First-principles data

KLiBr2 (Cmcm) by r²SCAN -> electron effective mass 0.39 m_e
Ba$_2$Y$_2$O$_5$ (C2/m), (010) surface plane, thickness t = 6.4 Å by r²SCAN -> surface energy 0.9 J/m2
Zn$_3$S$_2$Se (P3m1), (11$\bar{2}$0) surface plane, thickness t = 5.8 Å by HSE06@PBE -> electron affinity 3.3 eV
Zn$_3$Si$_3$WO$_{12}$ (R3), substitutional B on the Si site (B$_{Si}$), 1/6 substitution by r²SCAN -> computed gap between filled and empty levels 1.558 eV
In2Te (P-3m1) by r²SCAN -> density of states within about 0.2 eV of the Fermi level 0.282 states/eV per atom, mean Fermi velocity 7.753 10⁵ m/s
CdZn5SeTe5 (Cm), neutral Te vacancy (site 2 of 5), 36-atom cell, from the pure elements by PET-MAD-S 1.6 (machine-learned potential) -> formation energy 3.0 eV
Ca$_2$CrTaO$_6$ (C2/m), neutral missing Ca atom (v$_{Ca}$), 40-atom simulation cell by r²SCAN (remark: not the ground state) -> mean outward shift of the defect site's first shell of neighbours 0.163 Å, largest shift of a host atom 0.171 Å
MnB (I4$_1$/amd), substitutional vanadium on the Mn site, 1/16 substitution by GGA-PBEsol -> substitution energy -0.5 eV
Mg$_3$Zn$_4$S$_5$Se$_2$ (R3m), neutral native Mg interstitial (Mg$_{i}$), 42-atom simulation cell, with respect to the elemental phases by HSE (remark: doubtful: it includes the strain energy of another functional's geometry) -> formation energy 2.0 eV
AgC$_2$S$_2$O$_6$F$_6$ (P$\bar{1}$) by r²SCAN+D3(BJ) -> lattice constant a 4.887 Å, lattice constant b 5.041 Å, lattice constant c 10.89 Å, density 2.936 g/cm³, mean distance to the nearest neighbour 1.437 Å, mean spacing of the layers 10.66 Å [experimental value: a = 4.912, b = 5.114, c = 11.033 Å (on the paper's own axes)]
Mg$_2$Pt$_9$Ga (P4/mmm), neutral Ga on the Mg site (Ga$_{Mg}$), 24-atom simulation cell by r²SCAN -> mean outward shift of the defect site's first shell of neighbours -0.009 Å, largest shift of a host atom 0.048 Å
Zr$_6$AlGaSe$_2$ (Amm2) by HSE12s -> density of states within about 0.4 eV of the Fermi level 0.471 states/eV per atom, energy of mixing from Zr3AlSe and Zr3GaSe in the Cmcm structure 0.189 meV/atom